Within DFT (PBEsol), Al₄Co₂Pt [R3̄m] is found to have a bulk modulus B of 163 GPa. AgCa₂LiP₂ [P6̄m2] was studied in SevenNet-0 (machine-learned potential), where its bulk modulus B equals 59 GPa. TiTaCo5Pt [Pmm2] was studied in PET-OMat-S (machine-learned potential), where its bulk modulus B equals 198 GPa. Within HSE06+D3(BJ), C6H8N3S5Re [P-1] is found to have a bulk modulus B of 13 GPa. AlCoRhZn [F4̄3m] was studied in MACE-MPA-0 (machine-learned potential), where its bulk modulus B equals 176 GPa. Within SevenNet-0 (machine-learned potential), Al₅Cr [P6̄2m] is found to have a bulk modulus B of 90 GPa. Within r2SCAN meta-GGA, wurtzite MgS [P63mc] (started as wurtzite) is found to have a bulk modulus B of 61 GPa. In the lab, MgS (Fm-3m) shows a bulk modulus of 78.9 GPa (powder, high-pressure equation of state). Within r2SCAN meta-GGA, As₂NiSrV [I4̄m2] is found to have a bulk modulus B of 70 GPa. Within MACE-MPA-0 (machine-learned potential), Cr₂Mo₅ [C2/m] is found to have a bulk modulus B of 283 GPa. Mn₄Ti₅W [P4/mmm] (at 4 GPa) was studied in DFT (PBEsol), where its bulk modulus B equals 216 GPa. Within MACE-MPA-0 (machine-learned potential), AlPd₄Zn₃ [I4/mmm] (remark: doubtful: it relaxed to a cell whose proportions differ from the given one's by over 8%) is found to have a bulk modulus B of 132 GPa. AgZn₅ [P4/mmm] was studied in PET-OMAD-S (machine-learned potential), where its bulk modulus B equals 101 GPa. BiTh [P6₃/mmc] was studied in PET-MAD-S 1.6 (machine-learned potential), where its bulk modulus B equals 52 GPa. MoW3Rh8 [P-1] was studied in DFT (PBEsol), where its bulk modulus B equals 315 GPa. Within PET-OMat-S (machine-learned potential), MnSnZn₄ [R3m] (remark: doubtful) is found to have a bulk modulus B of 59 GPa. Within EAM (force field), Co₃Fe₄Pt₂ [Imm2] is found to have a bulk modulus B of 174 GPa.